| Compound | Symmetry | Case | Theory | Remark | Calculated E_gap [eV] | measured |
|---|---|---|---|---|---|---|
| SnBiSbTe₄ | - | atomically thin sheet | HSE06@PBE | - | 0.9 | - |
| rhombohedral PbSiGeC | R3m | - | LAK | - | 0.0 | - |
| hexagonal BN | - | uniaxial strain ε = +2% along [11-20] | LDA (VWN) | - | 3.3 | unstrained BN (hexagonal, P63/mmc): band gap = 6.4 eV (approximate) |
| orthorhombic BaFe₂S₃ | Cmcm | - | revPBE | doubtful | 0.0 | band gap = 0.16 eV (Arrhenius fit of resistivity) |
| PtAgRu3 | R3m | - | r²SCAN+rVV10 | - | 0.0 | - |
| cubic NdGa₃ | Pm-3m | - | DFT (PBEsol) | - | 0.0 | - |
| monoclinic PbSrZr₂O₆ | Cm | - | HSE06@PBE | - | 5.0 | - |
| tetragonal Ba₂Sn₂Se₃S | I4/mmm | under 1 GPa pressure | DFT-LDA | doubtful: the gap is so narrow that the bands may be crossed or inverted | 0.1 | - |
| tetragonal RuNiAl₂ | P4/mmm | under biaxial strain of +1.6% in the (001) plane | DFT (PBE) | - | 0.0 | - |
| NbSi5C6 | P3m1 | +1.6% biaxial strain in the (0001) plane, other dimensions held | DFT (PBEsol) | - | 0.0 | - |
| orthorhombic Ag₃Cu₄Al₅ | Cmm2 | - | WC | - | 0.0 | - |
| cubic RbAlO₂ | Fd-3m | under biaxial strain of -1.6% in the (111) plane | HSE06@PBE | - | 5.1 | - |